ordered chalcopyrite zinc tin diphosphide was studied in PBE, where its volume equals 23.7 Å³ per atom. monoclinic zirconium chloride (ZrCl4) in P2/c was studied in PBE+D3(BJ) (remark: doubtful), where its volume equals 27.6 Å³ per atom. Experiment gives it a volume of 27.82 Å³/atom (diffraction). Within CHGNet 0.3.0 (machine-learned potential), rhombohedral RbSmTe2 in R-3m is found to have a volume of 39.8 Å³ per atom. Within PBE, hexagonal close-packed elemental ruthenium is found to have a volume of 13.8 Å³ per atom. Measurements on Ru (P63/mmc) find a volume of 13.57 Å³/atom (diffraction). Within PBE, orthorhombic Ni2AlAs in Pmc2_1 is found to have a volume of 13.6 Å³ per atom. Within PBE+D3(BJ), monoclinic SbNbCl8 in P2 is found to have a volume of 28.2 Å³ per atom. monoclinic ordered Mg0.5Hg0.5O in C2 was studied in MACE-MPA-0 (machine-learned potential), where its volume equals 15.0 Å³ per atom. Within PBE, trigonal Zn3STe2 in P3m1 is found to have a volume of 26.1 Å³ per atom.